compound, space group, system, functional, remark, maximum zone-center phonon frequency (no LO-TO splitting) [cm^-1], experiment
delafossite CuRhO2, R-3m, -1.5% equibiaxial strain in (0001), PBEsol, without LO-TO splitting, 677, -
β-Si3N4, P63/m, at 5 GPa, PBEsol, without LO-TO splitting, 1064, "Si3N4 (beta, P63/m) at ambient pressure: highest zone-centre phonon = 1045 cm⁻¹ (ceramic, 300 K, micro-Raman)"
MgIr2Ge, Fm-3m, -, r²SCAN, without LO-TO splitting, 346, -
ordered In0.75Ga0.25Se0.75S0.25, P3m1, at p = 1 GPa, rVV10, without LO-TO splitting, 263, -
zinc-blende GaN, F-43m, with the lattice vectors of AlN, r²SCAN, without LO-TO splitting, 627, unstrained GaN (F-43m): highest zone-centre phonon = 552 cm⁻¹
ordered Ba0.5Sr0.5TiO3, Amm2, -, rigid-ion Morse (force field), doubtful; without LO-TO splitting, 697, -
zinc-blende Si0.5Ge0.5, -, -, AM05, without LO-TO splitting, 407, "Si0.5Ge0.5 (diamond-type random alloy, Fd-3m): highest zone-centre phonon = 490 cm⁻¹ (film, 300 K, Raman scattering)"
BN, Fmm2, "+2.4% uniaxial strain along [100], other dimensions held", rev-vdW-DF2, without LO-TO splitting, 1294, "unstrained BN (hexagonal, AA' stacking, P63/mmc): highest zone-centre phonon = 1366 cm⁻¹ (Raman spectroscopy)"
ordered KBr0.5I0.5, P4/mmm, -, PBE, without LO-TO splitting, 132, -
PtPdSi2, P21/m, -, PET-OMat-S (machine-learned potential), without LO-TO splitting, 387, -
NaBiTi2O6, P4mm, -, r²SCAN, without LO-TO splitting, 800, -
TaN, P63/mmc, -, r²SCAN, without LO-TO splitting, 681, -
beta′-AgZn, Pm-3m, -, PET-OMat-S (machine-learned potential), without LO-TO splitting, 144, -
ordered Mg0.875Zn0.125O, P2/m, -1.5% equibiaxial strain in (010), PBE, without LO-TO splitting, 660, -
ordered AlSb0.25P0.75, P-43m, [001] axis strained uniaxially by +1%, AM05, without LO-TO splitting, 401, -
NbTa2, P-3m1, -, MACE-MPA-0 (machine-learned potential), without LO-TO splitting, 161, -
LuTaSe4, P-4m2, -, PBE, without LO-TO splitting, 219, -
CsNC, Amm2, -, PBEsol, without LO-TO splitting, 2084, -
MgGeN2, P3m1, -, r²SCAN, without LO-TO splitting, 838, -
NiAs-type MnSe, -, "uniaxially strained by +1% along [1-100], zero transverse strain", PBE, without LO-TO splitting, 193, -
ZrMoN2, P-3m1, -, PET-MAD-S 1.6 (machine-learned potential), without LO-TO splitting, 514, -
Ge5Si, Imm2, -, GFN1-xTB (tight binding), without LO-TO splitting, 312, -
anatase TiO2, I41/amd, +3% equibiaxial strain in (001), PBEsol, without LO-TO splitting, 558, "unstrained TiO2 (anatase, I41/amd): highest zone-centre phonon = 639 cm⁻¹ (powder, Raman)"
Ag2Bi3, P-3m1, -, PBE+D3(BJ), without LO-TO splitting, 109, -